Computed values

Compound	Space group	System	Functional	Remark	Result	observed
Nb6CN2	P-3m1	-	r2SCAN meta-GGA	-	computed Eg 0.00 eV	-
Ge5Sn7	No. 156	-	MACE-MPA-0 (machine-learned potential)	-	lowest optical phonon frequency at Γ (imaginary shown as negative) 18.74 cm^-1	-
BaCaH4	Pmn21	-	DFT (PBE)	-	computed Eg 2.50 eV	-
B1 MgO	-	ε_biax = +2.4% in the (001) plane	DFT (PBEsol)	without LO-TO splitting	highest-frequency Γ mode without LO–TO splitting 440 cm^-1	unstrained MgO (rocksalt, Fm-3m): highest zone-centre phonon = 396.5 cm⁻¹ (single crystal, 295 K, infrared reflectance)